Computed values

tetragonal Cl$_{4}$I$_{2}$Rb$_{2}$Te (I4/m, No. 87); r2SCAN; softest optical mode frequency at q = 0 (negative if unstable): 30.90 cm^-1; mean electronic dielectric constant ε$_{∞}$: 3.550; orientationally averaged refractive index in the long-wavelength limit: 1.884; signed birefringence (n$_{ε}$ − n$_{ω}$): 0.270
cubic Nb$_{6}$IrAl intermetallic (Pm$\bar{3}$, No. 200); MS-B86bl; atomic volume: 17 Å³/atom
monoclinic CGe$_{5}$ (P2$_{1}$, No. 4), +4.5% strain along the [010] axis, no transverse cell relaxation; WC; average DOS within approximately ±0.4 eV of the Fermi level: 0.270 states/eV per atom
CdI2-type hafnium(IV) sulfide, under uniaxial strain of +0.75% in the [11$\bar{2}$0] direction; r2SCAN+D3(BJ); lattice parameter a: 3.623 Å; lattice parameter c: 5.857 Å; calculated density: 6.025 g cm⁻³; average nearest-neighbor distance: 2.532 Å; shortest S–neighbor distance in the first coordination shell: 2.532 Å; distance from S to its farthest first-shell neighbor: 2.539 Å [experimental value: unstrained HfS2 (CdI2 type, P-3m1): a = 3.635 Å; unstrained HfS2 (hexagonal, P-3m1): density 6.03 g/cm³ (theoretical density)]
NbSi3C4 (R3m); r2SCAN; softest optical mode frequency at q = 0 (negative if unstable): 56.64 cm^-1
rhombohedral Cd$_{3}$S$_{6}$SeZn$_{4}$ (R3m, No. 160); HSE06; computed E$_{gap}$: 2.2 eV
rhombohedral Ag$_{5}$Sn intermetallic (R32, No. 155); HSE06 (remark: without LO-TO splitting); highest-frequency Γ mode without LO–TO splitting: 152 cm^-1
rhombohedral tritin tetranitride (R$\bar{3}$m, No. 166); PBEsol; E$_{form}$: 0.4 eV atom⁻¹
hafnon (hafnium(IV) silicate), (110) in-plane biaxial strain of -2%; PBEsol (remark: without LO-TO splitting); highest-frequency Γ mode without LO–TO splitting: 1036 cm^-1 [experimental value: unstrained HfSiO4 (I41/amd): highest zone-centre phonon 1018 cm⁻¹ (Raman spectroscopy)]
Li4OBrI (I4mm); MACE-MPA-0 (machine-learned potential); atomic volume: 18 Å³/atom
cubic molybdenum tin oxide (MoSnO$_{4}$) (P2$_{1}$3, No. 198), (001) in-plane biaxial strain of +1.5%; r2SCAN+SOC; atomic volume: 17 Å³/atom
MgMoN2 (P63/mmc); DSH; computed E$_{g}$ (direct): 2.435 eV